| Compound | Symmetry | Theory | Average volume per atom [A^3/atom] | expt. |
|---|---|---|---|---|
| IrMo₃V₄ | #123 | LDA | 13.6 | - |
| Mg₂O₄Ti | #139 | HSE06 | 11.0 | - |
| O₄SbV | #88 | PET-OMAD-S+D3(BJ) (machine-learned potential) | 11.7 | - |
| ClCsF₆ | #166 | LDA | 15.8 | - |
| Al₈CoCu₃ | #21 | r²SCAN | 14.1 | - |
| Se₂Ta | #42 | HSE06+D3(BJ) | 20.7 | Se2Ta (P63/mmc): volume = 21.75 Å³/atom (diffraction) |
| AuPd₃Ti₄ | #6 | PBEsol | 15.5 | - |
| Cs3AsS4 | I-43m | AM05 | 38.2 | - |